DFT results

Within SevenNet-l3i5 (machine-learned potential), ZrTiSi2O8 (P-4m2, No. 115) is found to have a volume per atom of 22 Å^3/atom.

chalcopyrite MgGeAs2 was studied in r²SCAN, where its volume per atom equals 25 Å^3/atom.

rock-salt InN was studied in GGA-PBEsol, where its volume per atom equals 13 Å^3/atom. In experiments on InN (P63mc), the volume is 15.39 Å³/atom (diffraction).

hexagonal GaN was studied in GGA-PBE, where its volume per atom equals 12 Å^3/atom. As measured, GaN (P63mc) has a volume of 11.52 Å³/atom (diffraction).

Within revPBE, TiNi2AuZn2 (P4mm, No. 99) is found to have a volume per atom of 14 Å^3/atom.

Within rVV10, 1T-PtS2 is found to have a volume per atom of 19 Å^3/atom. Experimentally, PtS2 (P-3m1) has a volume of 18.26 Å³/atom (diffraction).

Si3Ge3N8 (C2, No. 5) was studied in DFT-LDA, where its volume per atom equals 10 Å^3/atom.

Ti2SiGe3 (C2, No. 5) was studied in GGA-PBEsol, where its volume per atom equals 15 Å^3/atom.